DFT results

PBE+D3(BJ) gives CuBiO2 (P4mm) a density of states within about 0.2 eV of the Fermi level of 0.188 states/eV per atom and a mean Fermi velocity of 5.218 10⁵ m/s. DFT (PBE) predicts that CrB-type CuZr (uniaxial [001] strain of +1%) has a density of states within about 0.2 eV of the Fermi level of 0.944 states/eV per atom and a mean Fermi velocity of 2.385 10⁵ m/s. DFT (PBE) gives hexagonal B₂Co₃Gd (#191) a density of states within about 0.2 eV of the Fermi level of 0.558 states/eV per atom, a spin polarisation near the Fermi level of 3.81 % and a largest spin moment on one atom of 7.142 μB. DFT-LDA predicts that rhombohedral Ge₃N₂ (#160) has a density of states within about 0.2 eV of the Fermi level of 0.251 states/eV per atom. DFT (PBE) predicts that orthorhombic Au₃CuNi₂Sn₂ (#38) (uniaxial [100] strain of -3.6%) has a density of states within about 0.2 eV of the Fermi level of 0.474 states/eV per atom. DFT (PBE) predicts that Zr2CSi (Pmmn) has a density of states within about 0.2 eV of the Fermi level of 0.277 states/eV per atom. DFT-LDA predicts that MoMn (Cmmm) (-0.5% uniaxial strain along [100]) has a density of states within about 0.2 eV of the Fermi level of 1.093 states/eV per atom, a mean Fermi velocity of 4.034 10⁵ m/s, a spin polarisation near the Fermi level of 40.33 % and a largest spin moment on one atom of 1.356 μB. AM05 gives orthorhombic CoHfW (#69) (+1.5% isotropic strain within the (100) plane) a density of states within about 0.2 eV of the Fermi level of 0.800 states/eV per atom. rSCAN gives tetragonal Al₂NiRu (#123) (under 6 GPa) a density of states within about 0.2 eV of the Fermi level of 0.330 states/eV per atom. DFT (PBEsol) gives a sheet of NbW3S8 a density of states within about 0.2 eV of the Fermi level of 0.306 states/eV per atom. r2SCAN meta-GGA gives monoclinic Co₂FeMn (#10) a density of states within about 0.2 eV of the Fermi level of 0.428 states/eV per atom, a mean Fermi velocity of 5.033 10⁵ m/s, a spin polarisation near the Fermi level of -39.34 % and a largest spin moment on one atom of 3.348 μB. DFT (PBE) predicts that cubic CoPd (#221) has a density of states within about 0.2 eV of the Fermi level of 1.616 states/eV per atom, a spin polarisation near the Fermi level of -87.77 % and a largest spin moment on one atom of 1.989 μB. In experiments on CoPd (phase not stated), the ordered moment is 2 μB (for Co, neutron diffraction). RPBE gives orthorhombic Co₂RhRu (#65) (+1.6% isotropic strain within the (001) plane) a density of states within about 0.2 eV of the Fermi level of 1.362 states/eV per atom, a mean Fermi velocity of 3.527 10⁵ m/s, a spin polarisation near the Fermi level of -7.24 % and a largest spin moment on one atom of 1.051 μB. r2SCAN meta-GGA predicts that hexagonal AgCoCu₂ (#187) (keeping the AgCu₂Al lattice) has a density of states within about 0.2 eV of the Fermi level of 0.529 states/eV per atom, a mean Fermi velocity of 5.217 10⁵ m/s, a spin polarisation near the Fermi level of -42.21 % and a largest spin moment on one atom of 2.027 μB. WC predicts that monoclinic CrHV (#8) (+4.5% isotropic strain within the (001) plane) has a density of states within about 0.2 eV of the Fermi level of 0.639 states/eV per atom and a mean Fermi velocity of 2.928 10⁵ m/s. DFT (PBE) predicts that cubic C₂CdMgSc₆ (#225) (+3% isotropic strain within the (001) plane) has a density of states within about 0.2 eV of the Fermi level of 1.119 states/eV per atom and a mean in-plane stress, positive in tension of 4.173 GPa. r2SCAN meta-GGA gives trigonal MoReS₂Se₂ (#156) a density of states within about 0.2 eV of the Fermi level of 0.474 states/eV per atom. revPBE gives RuCoPtNi (Pmmm) a density of states within about 0.2 eV of the Fermi level of 1.526 states/eV per atom, a mean Fermi velocity of 2.791 10⁵ m/s, a spin polarisation near the Fermi level of -5.97 % and a largest spin moment on one atom of 1.478 μB. LAK predicts that cubic Ag₂InLa (#225) has a density of states within about 0.2 eV of the Fermi level of 0.334 states/eV per atom and a mean Fermi velocity of 6.793 10⁵ m/s. r2SCAN meta-GGA gives monoclinic Co₃SiSn₃ (#8) (+2% (001) biaxial strain, out-of-plane dimension fixed) a density of states within about 0.2 eV of the Fermi level of 0.564 states/eV per atom, an energy relative to the unstrained cell of 10.99 meV/atom and a mean in-plane stress, positive in tension of 5.110 GPa. vdW-DF-cx predicts that rhombohedral BrZr (#166) (+0.8% isotropic strain within the (0001) plane) (remark: doubtful) has a density of states within about 0.2 eV of the Fermi level of 0.182 states/eV per atom. r2SCAN meta-GGA gives orthorhombic SiTi (#65) (-2.4% isotropic strain within the (100) plane) a density of states within about 0.2 eV of the Fermi level of 0.502 states/eV per atom. r2SCAN meta-GGA predicts that cubic BiFeRu₂ (#225) has a density of states within about 0.2 eV of the Fermi level of 0.465 states/eV per atom, a mean Fermi velocity of 3.082 10⁵ m/s, a spin polarisation near the Fermi level of -14.33 % and a largest spin moment on one atom of 3.370 μB. r2SCAN meta-GGA gives rutile WO2 (P42/mnm) a density of states within about 0.2 eV of the Fermi level of 0.286 states/eV per atom. optB88-vdW predicts that B1 CdO (remark: doubtful) has a density of states within about 0.2 eV of the Fermi level of 0.041 states/eV per atom. r2SCAN meta-GGA gives monoclinic CuLi₂NiO₄ (#10) a density of states within about 0.2 eV of the Fermi level of 0.141 states/eV per atom. rev-vdW-DF2 gives CdI2-type Br₂Fe a density of states within about 0.2 eV of the Fermi level of 0.942 states/eV per atom, a mean Fermi velocity of 1.229 10⁵ m/s, a spin polarisation near the Fermi level of -100 % and a largest spin moment on one atom of 3.451 μB. When it is measured, the ordered moment is 4.4 μB (CdI2-type, for Fe). revPBE gives orthorhombic IrSi₂Ti (#47) a density of states within about 0.2 eV of the Fermi level of 0.535 states/eV per atom and a mean Fermi velocity of 4.359 10⁵ m/s. PBE+D3(BJ) predicts that Ir3Ni2Ge2Si3 (Cmmm) has a density of states within about 0.2 eV of the Fermi level of 0.343 states/eV per atom. DFT-LDA predicts that tetragonal YC2 (I4/mmm) (+3% biaxial strain in the (100) plane, other dimensions held) has a density of states within about 0.2 eV of the Fermi level of 0.282 states/eV per atom and a mean Fermi velocity of 8.812 10⁵ m/s. DFT-LDA predicts that tetragonal LaNaO₄V (#107) (sheared by +3.6% between the [001] and [100] axes) has a density of states within about 0.2 eV of the Fermi level of 0.503 states/eV per atom, a spin polarisation near the Fermi level of 83.55 % and a largest spin moment on one atom of 0.648 μB. revPBE gives B2 CoAl (Pm-3m) (at 10 GPa) a density of states within about 0.2 eV of the Fermi level of 0.412 states/eV per atom and a mean Fermi velocity of 3.213 10⁵ m/s.